formula, space group, case, functional, remark, result, measured
NbVMn, Imma, -, MACE-MPA-0 (machine-learned potential), -, ΔEf -0.23 eV/atom, -
fluorite-type LuH₂, -, "(111) biaxial strain, ε = +0.5%", r2SCAN, -, DOS within ~0.2 eV of EF 0.183 states/eV per atom; Fermi-surface average of vF 7.642 10⁵ m/s; total energy per atom referenced to zero strain 0.157 meV atom⁻¹; mean in-plane stress (negative in compression) 1.180 GPa, -
Rh1 Zr1, "Pm-3m, No. 221", -, revPBE, -, calculated electronic band gap 0.00 eV, "Rh1 Zr1 (phase not stated): band gap = 0 eV (a metal, no gap)"
Bi1 Sc1 Se2 Te1, -, two-dimensional (2D) nanosheet, revPBE, -, calculated electronic band gap 0.84 eV, -
MgZnO2, P3m1, at 6 GPa, HSE06@PBE, -, calculated electronic band gap 3.74 eV, "Mg0.5Zn0.5O (alloy): band gap = 4.5 eV (film, metastable solid solution)"
K2NiF4-type Sr₂SnO₄, "I4/mmm, No. 139", -, PBEsol+D3, -, electron effective mass m* 0.35 m₀, -
NbW6, Fmmm, -, r2SCAN, doubtful: it includes the strain energy of another functional's geometry, ΔEf -0.02 eV/atom, -
ThCr2Si2-type BaCo₂As₂, -, ferromagnetically ordered, PBE, -, cell volume per atom 19.9 Å³ per atom, -
Mn1 Te1, "P6₃/mmc, No. 194", external pressure of 16 GPa, SevenNet-l3i5 (machine-learned potential), -, cell volume per atom 16.4 Å³ per atom, Mn1 Te1 (Fm-3m) at ambient pressure: volume = 26.73 Å³/atom (diffraction)
CsTlP2S6, Imm2, -, PET-OMat-S+D3(BJ) (machine-learned potential), -, ΔEf -0.62 eV/atom, -
Co1 Ge2 Ni3 Si2, "Pm, No. 6", -, SevenNet-l3i5 (machine-learned potential), without LO-TO splitting, maximum zone-center phonon frequency (no LO-TO splitting) 364 cm-1, -
Mo1 S8 Ta1 W2, "Pmm2, No. 25", -, GFN1-xTB (tight binding), without LO-TO splitting, maximum zone-center phonon frequency (no LO-TO splitting) 445 cm-1, -
Cd2 S1 Se1, -, two-dimensional (2D) nanosheet, PBE, -, calculated electronic band gap 0.27 eV, -
TiCoGe, P-62m, -, RPBE, -, calculated electronic band gap 0.00 eV, -
cubic SrTiO₃, -, "(111) biaxial strain, ε = -4.5%", AM05, -, harmonic average of the effective mass of holes over crystal directions 1.103 m₀, -
Pb2 S1 Se1 Sn2 Te2, "Pm, No. 6", "(001) biaxial strain, ε = -1%", PBE, -, longest Pb–X distance (X = first-shell neighbor) 3.422 Å; relative change in the (001) interplanar spacing 1.124 %, -